AuScS2 in #166 was studied in AK13, where its electron effective mass m* equals 0.49 m_0.
Within PET-OMat-S (machine-learned potential), PtSi4C4Sn in P3m1 (+1% biaxial strain in the (11-20) plane) is found to have an E(ε) − E(0) of 2.879 meV per atom and a mean biaxial stress (tension positive) of 3.552 GPa.
Within DFT-LDA, Hg3Al3Sb3SO2 in #8 (remark: doubtful: the gap is so narrow that the bands may be inverted) is found to have an electron effective mass m* of 0.19 m_0.
Within HSE, Mg2LaZnP3 in #194 is found to have an elastic constant C13 of 33.15 GPa, an elastic constant C33 of 121.8 GPa, an elastic constant C44 of 29.41 GPa, a Poisson's ratio from the Hill-averaged bulk and shear moduli of 0.255, a longitudinal sound velocity vl (polycrystalline) of 5.800 km s⁻¹ and a speed of sound (shear waves, polycrystal) of 3.326 km s⁻¹.
CsLuSe2 in #194 was studied in WC, where its calculated bandgap equals 1.75 eV.
HfWSSe3 in P3m1 was studied in rVV10, where its lowest optical-branch frequency at the BZ center (negative for an imaginary mode) equals 18.49 cm^-1.
Ag2PbSnS2Se2 in #5 was studied in GGA-PBEsol, where its E_form equals -0.28 eV/atom.
Within GGA-PBEsol, WCo3Al2 in #123 (-0.75% biaxial strain parallel to (001)) is found to have a lowest optical-branch frequency at the BZ center (negative for an imaginary mode) of 126.2 cm^-1.
Within GGA-PBEsol, RbAlPH in P63mc (-1.5% biaxial strain in the (0001) plane) is found to have an E(ε) − E(0) of 3.316 meV per atom and a mean biaxial stress (tension positive) of -1.688 GPa.
Within HSE, Cu2HgPbS4 in I-42m (at 4 GPa) is found to have a lowest optical-branch frequency at the BZ center (negative for an imaginary mode) of 41.25 cm^-1.
Hg4STe3 in #8 was studied in DFT-LDA, where its cell volume per atom equals 31.9 Å³/atom.
CuAuZnGeTe4 in #82 was studied in HSE, where its E_form equals -0.25 eV/atom.
Within SevenNet-l3i5 (machine-learned potential), K2CdSnS4 in #5 is found to have a cell volume per atom of 29.9 Å³/atom.
Within r²SCAN, LiZn2GaO4 in #121 is found to have an average κL at 300 K of 23.92 W m-1 K-1, a lattice thermal conductivity perpendicular to the c axis at 300 K of 21.72 W m-1 K-1, a lattice thermal conductivity in the c direction at 300 K of 28.33 W m-1 K-1 and a κl,avg (300 K, no isotope scattering) of 25.40 W m-1 K-1.
Within GGA-PBEsol, Mg3CdO4 in #156 (remark: doubtful) is found to have a static k value of 7.1.
Within PBE0, BaPdO3 in #194 is found to have a calculated bandgap of 3.89 eV.
NbV2Pd3 in #123 was studied in HSE, where its calculated bandgap equals 0.00 eV.
Within N12, Si3P4 in #159 is found to have an E_form of -0.03 eV/atom.
ScGaAl2N4 in Cm was studied in GGA-PBEsol, where its hole effective mass mh* harmonically averaged over directions equals 2.244 m_0, its shear modulus (VRH average) equals 78.96 GPa, its Young's modulus E in the Hill approximation equals 206.5 GPa, its Poisson's ratio from the Hill-averaged bulk and shear moduli equals 0.307 and its longitudinal sound velocity vl (polycrystalline) equals 8.406 km s⁻¹.
Within v2-sregTM, Cu3Au-type CrPt3 (+0.75% biaxial strain parallel to (110)) is found to have a magnetic moment per atom of 0.69 μB/atom. Measurements on unstrained CrPt3 (Cu3Au type, Pm-3m) find a saturation moment per atom of 0.545 μB (0 K, ordered state).
Within GGA-PBEsol, AgAuInBS4 in #82 (remark: doubtful: the cell and its end members may not have kept one structure) is found to have an Ag2InBS4–Au2InBS4 mixing energy (I-4 endmembers as reference) of -1.477 meV per atom.
Within WC, TiNb2Si2 in #127 (remark: doubtful: it includes the strain energy of another functional's geometry) is found to have an E_form of -0.80 eV/atom.
SrN2 in #139 was studied in GGA-PBEsol, where its calculated bandgap equals 0.00 eV.
NiCuPb2 in #164 (in the unit cell of NiCuSb2) was studied in DFT-LDA, where its density of states within about 0.2 eV of the Fermi energy equals 0.462 states/eV per atom and its Fermi velocity averaged over the Fermi surface equals 7.999 10⁵ m/s.
Zr2SSe2Te in #8 (-1.5% strain along the [010] axis, no transverse cell relaxation) was studied in rev-vdW-DF2, where its density of states within about 0.2 eV of the Fermi energy equals 0.144 states/eV per atom, its E(ε) − E(0) equals 1.935 meV per atom and its uniaxial stress (tension positive) equals -1.446 GPa.
CsKNa2Te2 in P4mm (-1.2% biaxial strain in the (110) plane) was studied in HSE (remark: without LO-TO splitting), where its maximum zone-center phonon frequency (no LO-TO splitting) equals 179 cm^-1.
bcc Na (-1.5% biaxial strain parallel to (111)) was studied in HISS (remark: doubtful: the k-mesh, or the interpolation on it, may be too coarse), where its cell volume per atom equals 37.7 Å³/atom. Experiment gives unstrained Na (Im-3m) a volume of 37.71 Å³/atom (5 K, diffraction).
Y3Ru2Au in P4/mmm (+3% uniaxial strain along [100], other dimensions held) was studied in HSE, where its calculated bandgap equals 0.00 eV.
Within SG4, In2Ga2AsP2Sb in #3 is found to have a cell volume per atom of 25.2 Å³/atom.
Within WC, B2 ZrZn is found to have a calculated bandgap of 0.00 eV.
Within GGA-PBEsol, Li2ScGaSe4 in I-4 is found to have an electron effective mass m* of 0.71 m_0.
Within HSE, FeRh2Sn in I4/mmm (remark: not the ground state) is found to have a magnetic moment per atom of 0.00 μB/atom. As measured, it has a saturation moment per atom of 0.925 μB.